When orthorhombic W2Ta (#69) is calculated with vdW-DF-C09, the volume is 16.4 Å³/atom.

We ran DFT (PBEsol) on HfMoN2 (P-6m2) and found that its volume is 10.6 Å³/atom.

We ran DFT (PBE) on hexagonal WHfN2 (#187) and found that its formation energy is -0.78 eV/atom.

We ran rSCAN on hexagonal BiTeF (#186) and found that its formation energy is -1.22 eV/atom.

We ran DFT (r2SCAN) on hexagonal SnAgY (#186) and found that its lattice constant a is 4.706 Å, its lattice constant c is 7.446 Å, its density is 7.337 g/cm³, its mean distance to the nearest neighbour is 2.888 Å and its mean distance from Sn to its 10 nearest neighbours is 3.123 Å. In experiments on SnAgY (P63mc), a = 4.683, c = 7.372 Å (polycrystal, X-ray diffraction).

When trigonal ordered LiAlPI0.5Br0.5 (#156) (1 + 1 superlattice) is calculated with MACE-MPA-0 (machine-learned potential), the volume is 26.3 Å³/atom.

When hexagonal MoNbS4 (#187) is calculated with GFN1-xTB (tight binding), the volume is 17.0 Å³/atom.

We ran DFT (PBE) on trigonal ordered NbS0.5Se0.5Te (#156) (remark: doubtful) and found that its density of states within about 0.4 eV of the Fermi level is 0.760 states/eV per atom.

We ran DFT (r2SCAN) on InAlPSb (P3m1) and found that its hole mass (harmonic mean over directions) is 0.185 m_e.

We ran DFT (PBEsol) on rhombohedral ordered Ga0.5In0.5As0.5Sb0.5 (#160) and found that its calculated band gap is 0.00 eV.

When monoclinic ordered Al0.25In0.25Ga0.5Sb (#6) (3 + 3 superlattice) is calculated with DFT (PBEsol), the mean distance from In to its 4 nearest neighbours is 2.789 Å and the mean distance from Al to its 4 nearest neighbours is 2.659 Å.

When orthorhombic Zr2LaRbO6 (#38) is calculated with HSE06@PBE, the calculated band gap is 5.16 eV.

We ran DFT (PBEsol) on Ni2SSe (P-6m2) and found that its density of states within about 0.4 eV of the Fermi level is 0.695 states/eV per atom.

We ran DFT (PBEsol) on tetragonal In2NAs (#115) and found that its density is 6.254 g/cm³, its mean distance to the nearest neighbour is 2.325 Å, its lattice constant a is 3.905 Å, its lattice constant c is 5.547 Å and its mean distance from As to its 4 nearest neighbours is 2.568 Å.

When a sheet of ScBiSe2Te (two layers, parallel, Te over Sc) is calculated with PBE+D3(BJ) (remark: doubtful), the electron affinity is 5.96 eV.

We ran r2SCAN+D3(BJ) on monoclinic ordered BeI0.5Br1.5 (#8) and found that its hole mass (harmonic mean over directions) is 2.643 m_e.